## ordered TaAs0.5P0.5(0 1 0) surface [Imm2, No. 44], d_slab = 5.1 Å
PBE results
WF: 4.52 eV

## Cu1 O2 Sn1 [Pm, No. 6], neutral Cu vacancy (VCu) (site 2 of 3), 24-atom supercell, referenced to the pure elements
PBE results
defect formation enthalpy ΔH_f: 1.03 eV

## 3R-WS2 [R3m], sheet, 3 layers
PBE results
calculated smallest valence-to-conduction band gap at the same k-point: 1.769 eV
lab value: bulk WS2 (3R, R3m): smallest direct gap 2.06 eV (77 K, A exciton transition energy, exciton binding not added)

## tantalum pentoxide (Ta2O5) [Cmmm, No. 65], (0 1 0) slab, d_slab = 19.7 Å
PW91 results
calculated smallest valence-to-conduction band gap at the same k-point: 1.925 eV
lab value: bulk Ta2O5 (Amm2): band gap 4.0 eV (powder, diffuse reflectance)

## zinc-blende CdS [F-43m], (110) surface, 16.8 Å film
PBE results
VBM depth below vacuum: 5.99 eV
lab value: CdS (phase not stated): ionisation energy 6.7 eV (single crystal, (110) face, 1x1 surface)

## rocksalt scandium nitride
r2SCAN results
volume: 11.5 Å^3/atom
lab value: volume 10.94 Å³/atom (diffraction)

## AuAgI2 [R3m], (11-20) surface, 4.6 Å film
PBEsol results
electron affinity: 3.42 eV

## P4 Ta1(1 0 1) surface [P4/mmm, No. 123], d_slab = 5.4 Å
PBEsol results
specific surface energy: 0.80 J/m2

## aluminum monosulfide (AlS) [P63mc, No. 186], Br dopant on a S site (BrS) (site 1 of 4), 1/24 substitution
r2SCAN+D3(BJ) results
remark: doubtful
total spin magnetic moment of the cell: 0.375 Bohr magnetons
maximum atom-resolved spin moment: 0.015 Bohr magnetons

## Au1 Cu1 Sn1 [I4/mmm, No. 139]
revPBE results
N(E) within ~0.2 eV of E_F: 0.294 states/eV per atom

## B1 C2 P1(1 1 0) surface [P2221, No. 17], d_slab = 14.3 Å
vdW-DF-cx results
remark: doubtful: it includes the strain energy of another functional's geometry
specific surface energy: 2.50 J/m2

## 4H-tin disulfide, sheet, 2 ML
PBEsol+D3(BJ) results
remark: doubtful
VBM depth below vacuum: 6.47 eV
lab value: SnS2 (P-3m1): ionisation energy 6.44 eV (single crystal, 300 K, slight surface contamination, possible band bending, XPS)

## Al9 Ba1 Fe1 Ni1 [P-6m2, No. 187]
PBEsol results
unit-cell parameter a: 7.894 Å
lattice constant c: 3.939 Å

## rhombohedral bismuth ferrite
PET-OMat-S (machine-learned potential) results
remark: not the ground state
volume: 12.9 Å^3/atom
lab value: volume 12.48 Å³/atom (diffraction)

## LiNbO3-type lithium tantalate
PBEsol results
Hill-averaged shear modulus G_H: 91.41 GPa
isotropic Young's modulus in the Voigt–Reuss–Hill (VRH) scheme: 222.3 GPa
elastic stiffness c11: 234.8 GPa
elastic stiffness c12: 50.45 GPa
elastic stiffness c13: 85.26 GPa
elastic stiffness c33: 275.0 GPa
lab value: shear modulus 92.02 GPa (trigonal, 298 K, Hill average of single-crystal elastic constants), Young's modulus 200 GPa (approximate value), C11 229.8 GPa (single crystal), C12 47 GPa (single crystal, 298 K, constant field), C13 81.1 GPa (single crystal, 298 K, constant field), C33 271 GPa (single crystal)

## C1 Ge1 Si2 [R3m, No. 160]
PBE results
unit-cell parameter a: 3.447 Å
lattice constant c: 17.90 Å
density: 3.807 g/cc
average nearest-neighbour interatomic distance: 2.044 Å
shortest interatomic contact: 1.913 Å

## Sb2 Se2 Te1 [R-3m, No. 166]
PBE+D3(BJ) results
unit-cell parameter a: 4.110 Å
lattice constant c: 28.59 Å
lab value: a = 4.12, c = 29.5 Å (hexagonal, single crystal, approximate, end of single-phase solid solution range)

## zinc-blende GeC [F-43m], neutral C interstitial, 54-atom cell, C-rich
PBE results
remark: doubtful
defect formation enthalpy ΔH_f: 6.19 eV

## BiSbTe3 [R3m], sheet, 1 layer
PBE+rVV10L results
VBM depth below vacuum: 5.11 eV

## TiOBr [Pmmn], sheet, 1 layer
rev-vdW-DF2 results
calculated E_g: 0.00 eV
lab value: bulk TiOBr (Pmmn): band gap 1.65 eV

## phenacite-type germanium nitride
HSE06@PBE results
calculated smallest valence-to-conduction band gap at the same k-point: 3.430 eV

## Al1 Ga1 In1 N3 [P3m1, No. 156]
PBE results
electron effective mass: 0.12 mₑ

## ordered Cd0.5Hg0.5Te(11-20) surface [P3m1, No. 156], d_slab = 6.8 Å
LDA results
VBM depth below vacuum: 5.46 eV

## GaAlAsSb [Pm]
r2SCAN results
unit-cell parameter a: 6.874 Å
b-axis length: 4.175 Å
lattice constant c: 7.221 Å
interaxial angle β in the conventional cell: 90.01 deg

## MgO [P42/mnm], (100) surface, 8.3 Å film
rigid-ion Morse (force field) results
specific surface energy: 0.93 J/m2
lab value: MgO (NaCl structure, Fm-3m): surface energy 1.2 J/m² ((100) face, cleavage)

## Co2 Ir1 Ni1 [Pmmm, No. 47]
CHGNet 0.3.0 (machine-learned potential) results
remark: not the ground state
volume: 11.7 Å^3/atom

## sudburyite (palladium antimonide) [P63/mmc, No. 194], (10-10) slab, d_slab = 14.1 Å
LDA results
N(E) within ~0.2 eV of E_F: 0.534 states/eV per atom

## chalcopyrite CuInSe2 [I-42d], (110) surface, 8.2 Å film
PBEsol results
average nearest-neighbour interatomic distance: 2.403 Å
extent of the slab's atomic coordinates along the surface normal: 6.647 Å
shortest interatomic contact: 2.307 Å

## Co1 Si2 Ti1 Zr1(1 0 0) surface [I-4m2, No. 119], d_slab = 3.8 Å
revPBE results
remark: doubtful: it includes the strain energy of another functional's geometry
specific surface energy: 1.66 J/m2

## Mg3CoSi2O8 [Pmc21]
PBEsol results
volume: 10.3 Å^3/atom

## Mn3 O8 Zn2 [P63mc, No. 186]
PBE+U results
maximum atom-resolved spin moment: 3.129 Bohr magnetons

## ordered In0.5Ga0.5As0.5P0.5 [I212121, No. 24]
PBEsol results
density: 5.038 g/cc
average nearest-neighbour interatomic distance: 2.444 Å
unit-cell parameter a: 5.748 Å
b-axis length: 5.752 Å
lattice constant c: 11.58 Å
mean As–neighbor distance (4 nearest neighbors): 2.539 Å